DFT results

[r²SCAN] Au2Bi (No. 227), (331)-oriented surface: electron work function = 4.5 eV
[HSE] Cs2O (No. 166): average volume per atom = 38 Å³ per atom; vs experimental value: volume 33.10 Å³/atom (diffraction)
[PBEsol+DMFT at 600 K, paramagnetic] Fe4(PO4)3 (No. 9): largest single-axis instantaneous local moment from dynamical mean-field theory = 4.85 μB, maximum persistent local moment μ_loc (one Cartesian component, paramagnetic DMFT) = 4.83 μB
[HSE] half-Heusler TiPdSn: average volume per atom = 19 Å³ per atom
[r²SCAN] TmPt2B (No. 180): average volume per atom = 16 Å³ per atom
[r²SCAN] CaPb7 (Fm-3m), (311) surface: surface energy γ = 0.4 J/m²
[r²SCAN] GdZnIn (No. 194), (11-24)-oriented surface: surface energy γ = 1.1 J/m²
[spin-polarised G0W0@r²SCAN (with PBEsol+U's spin-orbit coupling added)] murdochite-type Ni6MnO8, start: r²SCAN: spin–orbit-corrected G₀W₀(r²SCAN) bandgap = 2.79 eV, CBM spin splitting (G0W0+SOC, r²SCAN starting point) = 0.47 eV, E(lowest empty d) − E_CBM (G₀W₀/r²SCAN + SOC) = 0.00 eV